Simulation summary

compound & symmetry & case & expt. & method & remark & result \\
\hline
hexagonal MgIr$_{6}$Ga$_{6}$ & P6/mmm, No. 191 & at 8 GPa & - & DFT (LDA) & - & density of states N(E) averaged over approximately E$_{F}$ ± 0.4 eV 0.599 states/eV per atom \\
cubic rhenium ditelluride & Pa$\bar{3}$, No. 205 & - & - & DFT-r2SCAN & doubtful: it includes the strain energy of another functional's geometry & relative energy vs. the 2H polytype 47.33 meV per atom \\
rhombohedral H$_{2}$TaNbO$_{6}$ & R32, No. 155 & - & - & DFT (LDA) & - & electron effective mass m* 0.53 m_e \\
orthorhombic Nb$_{2}$Mo$_{2}$Ge$_{3}$Si$_{5}$ & Amm2, No. 38 & - & - & revTPSS & doubtful: it includes the strain energy of another functional's geometry & ΔH$_{f}$ -0.52 eV per atom \\
monoclinic hafnium titanate & P2/c, No. 13 & - & HfTiO4 (orthorhombic alpha-PbO2 type, disordered, Pbcn): formation enthalpy = -2034 kJ/mol, or -3.513 eV/atom (powder, 298 K, oxide-melt solution calorimetry with tabulated oxide enthalpies) & DFT-PBE & doubtful: it includes the strain energy of another functional's geometry & ΔH$_{f}$ -3.31 eV per atom \\
FeSi-type ruthenium monosilicide & - & - & - & DFT-r2SCAN & - & modulus of rigidity (Hill average) 113.3 GPa; E$_{VRH}$ 290.5 GPa; elastic stiffness coefficient c$_{11}$ 323.2 GPa; elastic stiffness coefficient c$_{12}$ 171.8 GPa; elastic stiffness coefficient c$_{44}$ 148.4 GPa \\
Sn5S3Se2 & R-3m & - & - & DFT-PBEsol & - & calculated density 5.699 g/cm^3; mean NN distance 2.904 Å; lattice parameter a 4.121 Å; lattice constant c 50.38 Å; average distance from the Sn site to its 6 nearest neighbors 2.913 Å \\
Pt4Bi7Sb & R3 & - & - & DFT-PBE & - & mean atomic volume 26.1 Å3/atom \\